Simulation summary

[DFT-PBEsol] Mg₃SeTe₂ (P3m1): formation energy = -0.9 eV/atom
[DFT-PBE] Nb₂S₅ (C2/m): formation energy = -0.7 eV/atom
[DFT-PBEsol] Ga₈ScBa (C2/m): formation energy = -0.4 eV/atom
[MACE-MPA-0 (machine-learned potential)] NiPdRu₂Si₄ (Pm): formation energy = -0.5 eV/atom
[MS2] AlB3N2P2 (P3m1) (remark: doubtful: it includes the strain energy of another functional's geometry): formation energy = -0.2 eV/atom
[DFT-PBEsol] SrCoCO2 (P4/mmm) (remark: doubtful: it includes the strain energy of another functional's geometry): formation energy = -0.8 eV/atom
[revTPSS] RhHf₂ (I4/mcm): formation energy = -0.6 eV/atom; vs measured: RhHf2 (Fd-3m): formation enthalpy -201 kJ/mol (give or take 0.016)
[PET-OMat-S (machine-learned potential)] In₂Ni₃ (R-3m): formation energy = -0.1 eV/atom